Simulation summary

[DFT (PBEsol)] Pb2CdZnSe4 [#156]: computed minimum direct band gap = 1.363 eV
[HSE12] Ru2As3Bi [Pm]: computed minimum direct band gap = 1.280 eV, median photon energy of the optical transitions = 3.841 eV
[rev-vdW-DF2] Ge3Se2Te [#156]: computed minimum direct band gap = 0.530 eV
[mTASK] Ba2SrZr2HfO9 [P-3m1]: computed minimum direct band gap = 5.058 eV
[revPBE0] Pb3Mg3SSe5 [P3m1], +1.5% shear strain between [0001] and [1-100]: computed minimum direct band gap = 2.059 eV
[HSE06 hybrid DFT] beryllium oxide [#136]: computed minimum direct band gap = 9.222 eV, harmonic average of the effective mass of holes over crystal directions = 1.120 m₀, median photon energy of the optical transitions = 16.48 eV [measured: BeO (P63mc): band gap = 10.6 eV]
[TASK] CdZnSSe [P63mc], +2% biaxial strain in the (10-10) plane, other dimensions held: computed minimum direct band gap = 2.478 eV [measured: Cd0.5Zn0.5S0.5Se0.5 (wurtzite, P63mc): band gap = 2.45 eV (film, 300 K, optical transmission)]
[HSE06 hybrid DFT] As2SeO6 [Ccce]: computed minimum direct band gap = 2.601 eV, median photon energy of the optical transitions = 6.481 eV
[r2SCAN meta-GGA] ordered Zr0.75Ti0.25Se2 [#65], [010] axis strained by +3%, remaining dimensions unchanged: computed minimum direct band gap = 0.245 eV
[r2SCAN meta-GGA] anti-Ruddlesden–Popper Ca4Bi2O, under +3.6% shear between [001] and [100]: computed minimum direct band gap = 1.481 eV
[MS2] zinc telluride [#160]: computed minimum direct band gap = 1.607 eV [measured: ZnTe (F-43m): band gap = 2.26 eV]
[DD-PBE0] TlYbF3 [#221] (remark: 4f levels left out): computed minimum direct band gap = 7.040 eV, median photon energy of the optical transitions = 11.38 eV